First-principles data

Calculations on Pb4Ir2Pt2C3N (Fmmm) with SG4 yield a mean atomic volume of 18.4 Å³/atom.
Calculations on LaNaOTe (P4/nmm) with SevenNet-l3i5 (machine-learned potential) yield a mean atomic volume of 24.2 Å³/atom.
Calculations on Hg3Se2Te (P3m1) with PET-OMat-S (machine-learned potential) yield a mean atomic volume of 32.8 Å³/atom.
With HSE06, we obtain for Ti2AlC MAX phase (P63/mmc) a mean atomic volume of 13.7 Å³/atom.
Calculations on CuHg2GaS4 (I-42m) with optPBE-vdW yield a mean atomic volume of 23.2 Å³/atom.
With PET-MAD-S 1.6+D3(BJ) (machine-learned potential), we obtain for TiSiO4 (I4_1/amd) a mean atomic volume of 9.6 Å³/atom.
Calculations on Ni3In2Sn (R32) with HSE06 yield a mean atomic volume of 17.2 Å³/atom.
With HISS, we obtain for VRuCoSi3 (R3m) ((0001) biaxial strain, ε = -2%) a mean atomic volume of 13.3 Å³/atom.
With PET-OMat-S (machine-learned potential), we obtain for Ag3Cu (I4/mmm) a mean atomic volume of 16.4 Å³/atom.
Calculations on CdAlSiN3 (P21) (-3% biaxial strain in the (100) plane) with SevenNet-0 (machine-learned potential) yield a mean atomic volume of 11.2 Å³/atom.
In the lab, unstrained Pd (Fm-3m) shows a volume of 14.71 Å³/atom (diffraction). With AM05, we obtain for Pd (Fm-3m) (under uniaxial strain of +1.2% in the [110] direction) a mean atomic volume of 14.5 Å³/atom.
Calculations on CClF3 (Cmc21) (at 4 GPa) with BLYP+D3(BJ) yield a mean atomic volume of 12.8 Å³/atom.
With OFR2, we obtain for W2NiAl3 (R-3m) a mean atomic volume of 13.5 Å³/atom.
Experiment gives unstrained AgAlO2 (P63/mmc) a volume of 11.09 Å³/atom (diffraction). With r²SCAN, we obtain for delafossite AgAlO2 (R-3m) ((10-10) biaxial strain, ε = +0.75%) a mean atomic volume of 11.1 Å³/atom.
Calculations on Ca2Pd2Ag (C2/m) with optPBE-vdW yield a mean atomic volume of 22.4 Å³/atom.
Calculations on AlGa3Si2O10 (Pnn2) with GGA-PBEsol yield a mean atomic volume of 11.5 Å³/atom.
Calculations on ordered AlP0.2Sb0.8 (I-4) with LAK yield a mean atomic volume of 28.4 Å³/atom.
With HSEsol, we obtain for In2Se (P-3m1) (-1.5% biaxial strain in the (11-20) plane) a mean atomic volume of 26.0 Å³/atom.
In experiments on ZnTe (F-43m), the volume is 28.22 Å³/atom (diffraction). Calculations on ZnTe (P-3m1) with LDA yield a mean atomic volume of 26.3 Å³/atom.
Calculations on Mg3Au2In (P4/mmm) with MACE-MPA-0 (machine-learned potential) yield a mean atomic volume of 19.7 Å³/atom.
With BEEF-vdW, we obtain for Sc2RuZn2 (I4/mmm) a mean atomic volume of 17.5 Å³/atom.
Calculations on ScIr3B2 (P6/mmm) with r²SCAN yield a mean atomic volume of 12.9 Å³/atom.
Calculations on Si3Ge2Sn (Imm2) with HISS yield a mean atomic volume of 22.8 Å³/atom.
Calculations on Rh2PtCuAl4 (C222) with vdW-DF3-opt1 yield a mean atomic volume of 13.7 Å³/atom.
Calculations on Li7TaO6 (R3) ((11-20) biaxial strain, ε = -2.25%) with SevenNet-0 (machine-learned potential) yield a mean atomic volume of 9.3 Å³/atom.
With GGA-PBEsol, we obtain for YAuS2 (R-3m) a mean atomic volume of 26.0 Å³/atom.
With r²SCAN, we obtain for Cd3GeN (Pm-3m) a mean atomic volume of 18.9 Å³/atom.
Calculations on MnAl5 (P-62m) ((0001) biaxial strain, ε = +1%) with SCAN yield a mean atomic volume of 14.2 Å³/atom.
With HSE12s, we obtain for ZrTiPbO2 (Cmcm) (remark: doubtful: the cell isn't fully relaxed) a mean atomic volume of 15.9 Å³/atom.
Calculations on LuTa2Ge2 (I4/mmm) with LDA yield a mean atomic volume of 18.3 Å³/atom.
With rev-vdW-DF2, we obtain for PbCd4SeTe4 (I4/mmm) a mean atomic volume of 29.1 Å³/atom.
Calculations on MgCd2Te3 (P-3m1) with r²SCAN yield a mean atomic volume of 27.7 Å³/atom.